Al₂In₂Sc₃N₇ (R-3m) (under biaxial strain of +1% in the (0001) plane) was studied in PBEsol, where its cell volume per atom equals 10.9 Å³/atom.

Within PBEsol, ordered Sn₀.₁Ge₀.₃Si₀.₆ (I-4m2) (uniaxially strained by -2% along [110]) is found to have a cell volume per atom of 21.9 Å³/atom.

Within rVV10, TaS₂H (R3m) is found to have a cell volume per atom of 15.5 Å³/atom.

CrRbKH₅ (Pmmm) was studied in r2SCAN (remark: not the ground state), where its cell volume per atom equals 17.0 Å³/atom.

Within HSE06, Au₂Mg₂Ca (I4/mmm) is found to have a cell volume per atom of 22.7 Å³/atom.

AgAlTe2 (P42/m) was studied in PBEsol, where its cell volume per atom equals 33.2 Å³/atom. When AgAlTe2 (I-42d) is measured, the volume is 29.31 Å³/atom (diffraction).

HgNb₂Cl₆ (C2/m) was studied in rVV10, where its cell volume per atom equals 24.2 Å³/atom.

Within PBEsol, CoSi₂ (Cmce) is found to have a cell volume per atom of 12.2 Å³/atom. As measured, CoSi2 (Fm-3m) has a volume of 12.87 Å³/atom (diffraction).